DFT results

Crystal & Space group & experiment & Method & Average volume per atom [Å3/atom] \\
\hline
Na3N & Pm-3m & volume 26.37 Å³/atom (293 K, diffraction) & r2SCAN+rVV10 & 25.9 \\
Sr2NiRuO6 & Fm-3m & - & r2SCAN+U & 12.0 \\
Cs$_5$ClF$_4$ & C2/m & - & r2SCAN+rVV10 & 28.9 \\
NaBa4Al2B8O18Cl3 & P42nm & volume 13.74 Å³/atom (293 K, diffraction) & r2SCAN & 13.9 \\
Sr$_2$Pt$_7$GaP$_3$ (strontium platinum gallium phosphide) & I-4m2 & - & r2SCAN & 17.4 \\
Sc-Cu-Ag compound Sc$_6$Cu$_5$Ag & Cmmm & - & r2SCAN & 17.5 \\
La-Co-Ga compound La$_4$CoGa$_2$ & P2$_1$/m & - & r2SCAN & 27.6 \\
Ir2Zn & Cm & - & r2SCAN & 14.0 \\
Sr-Au-Zn-Ga compound Sr$_2$Au$_3$Zn$_4$Ga & P-4m2 & - & r2SCAN & 21.0 \\
AgBiSe$_2$ (silver bismuth selenide) & Fdd2 & AgBiSe2 (R-3m): volume 24.77 Å³/atom (diffraction) & r2SCAN+rVV10 & 24.9 \\
TlCoInF6 & C2/m & - & r2SCAN+U & 17.5 \\
Sr$_2$CaAl$_2$P$_4$ (strontium calcium aluminum phosphide) & C2/m & - & r2SCAN & 23.4 \\